Simulation summary

With r2SCAN, we obtain for Au in R-3m a volume of 17.6 Å³ per atom. Experiment gives Au (Fm-3m) a volume of 16.96 Å³/atom (diffraction).
With PBEsol, we obtain for TiSn₃S₄Te₄ in R3m, rhombohedral (biaxially strained by -0.8% in the (0001) plane) a volume of 27.4 Å³ per atom.
Calculations on rhombohedral BaTiO₃ (biaxially strained by +0.8% in the (10-10) plane) with CHGNet 0.3.0+D3(BJ) (machine-learned potential) yield a volume of 13.3 Å³ per atom. In the lab, unstrained BaTiO3 (R3m) shows a volume of 12.83 Å³/atom (diffraction).
Calculations on ZnMn₂Te₄ in Fd-3m, cubic (biaxially strained by -0.8% in the (110) plane) with SevenNet-l3i5 (machine-learned potential) yield a volume of 27.2 Å³ per atom.
With PBE, we obtain for InGaP2 in P3m1 (+4.5% biaxial strain in the (0001) plane) a volume of 25.3 Å³ per atom.
Calculations on W4TaSi7 in Amm2 (at 4 GPa) with PET-MAD-S 1.6 (machine-learned potential) yield a volume of 13.8 Å³ per atom.
With r2SCAN, we obtain for wurtzite InAs (biaxially strained by +1% in the (0001) plane) a volume of 28.9 Å³ per atom. In experiments on unstrained InAs (F-43m), the volume is 27.79 Å³/atom (diffraction).
With GFN1-xTB (tight binding), we obtain for GeSi₄C₅ in Cm, monoclinic (biaxially strained by +1.5% in the (100) plane) a volume of 11.7 Å³ per atom.
Calculations on AgInO₂ in P4/mmm, tetragonal with PBE (remark: doubtful) yield a volume of 24.2 Å³ per atom. When AgInO2 (R-3m) is measured, the volume is 14.63 Å³/atom (diffraction).
With PBEsol, we obtain for ZnTe in Cmcm, orthorhombic (remark: doubtful) a volume of 22.9 Å³ per atom. Experimentally, ZnTe (F-43m) has a volume of 28.08 Å³/atom (diffraction).
With SevenNet-l3i5 (machine-learned potential), we obtain for InF₃ in Fm-3m, cubic a volume of 9.6 Å³ per atom. Experiment gives InF3 (R-3c) a volume of 15.19 Å³/atom (diffraction).
Calculations on Ge₂SbGaTe₅ in P3m1, trigonal (biaxially strained by +1.5% in the (0001) plane) with rev-vdW-DF2 yield a volume of 28.7 Å³ per atom.
With PBEsol, we obtain for Pb2SeTe in P-4m2 a volume of 42.6 Å³ per atom.
Calculations on TiAl in Pnma with r2SCAN yield a volume of 16.0 Å³ per atom.
With MACE-MPA-0 (machine-learned potential), we obtain for Ta₃AlC₂ in P6₃/mmc, hexagonal (-3% [0001] uniaxial strain) a volume of 13.0 Å³ per atom. In the lab, unstrained Ta3AlC2 (P63/mmc) shows a volume of 13.32 Å³/atom (293 K, diffraction).
With PBEsol, we obtain for Co₂Pd in I4/mcm, tetragonal a volume of 13.1 Å³ per atom.
With revTPSS, we obtain for Mn₃Sn in P6₃/mmc, hexagonal (AFM, alternating (0001) planes) a volume of 13.4 Å³ per atom.
With PBEsol, we obtain for Cd₅SeTe₄ in I4/mmm, tetragonal a volume of 26.2 Å³ per atom.
With rev-vdW-DF2, we obtain for Ge2SbAlS5 in P3m1 a volume of 20.5 Å³ per atom.
With PET-OMAD-S (machine-learned potential), we obtain for TiWO5 in Pmm2 (-0.8% uniaxial strain along [010]) a volume of 13.0 Å³ per atom.
With PBEsol, we obtain for GaB₃As₂Sb₂ in P3m1, trigonal (external pressure of 8 GPa) a volume of 16.7 Å³ per atom.
Calculations on Cd₄HgTe₅ in Imm2, orthorhombic (+1.5% [100] uniaxial strain) with Stillinger-Weber (force field) yield a volume of 34.1 Å³ per atom.
With PET-MAD-S 1.6 (machine-learned potential), we obtain for Na₂AlInSi₄O₁₂ in C2, monoclinic (biaxially strained by +1.2% in the (001) plane) a volume of 11.0 Å³ per atom.
Calculations on ThCr2Si2-type LaPd₂As₂ with PET-OMat-S (machine-learned potential) yield a volume of 19.9 Å³ per atom.
With PBE, we obtain for SnBiSbS₄ in I-4m2, tetragonal (external pressure of 3 GPa) a volume of 24.6 Å³ per atom.
With AM05+U, we obtain for BaSrHfTiO6 in Pmmm (-1% uniaxial strain along [001]) a volume of 13.2 Å³ per atom.
With PBEsol+D3(BJ), we obtain for InAlO₃ in P6₃/mmc, hexagonal (external pressure of 6 GPa) a volume of 10.6 Å³ per atom.
With GFN1-xTB (tight binding), we obtain for SnSiGe2 in P3m1 a volume of 25.5 Å³ per atom.
Calculations on CsVMo₂O₈ in P-3m1, trigonal (external pressure of 4 GPa) with PBEsol yield a volume of 16.5 Å³ per atom. In experiments on CsVMo2O8 (P-3m1) at ambient pressure, the volume is 18.45 Å³/atom (diffraction).
With GFN1-xTB (tight binding), we obtain for InGa₃N₄ in Amm2, orthorhombic a volume of 13.9 Å³ per atom.
Calculations on ZnCd₂F₂Br₄ in P4/mmm, tetragonal with PET-MAD-S 1.6 (machine-learned potential) yield a volume of 27.3 Å³ per atom.
Calculations on tiemannite (HgSe) (biaxially strained by +1.5% in the (001) plane) with r2SCAN yield a volume of 29.9 Å³ per atom. Measurements on unstrained HgSe (F-43m) find a volume of 28.07 Å³/atom (diffraction).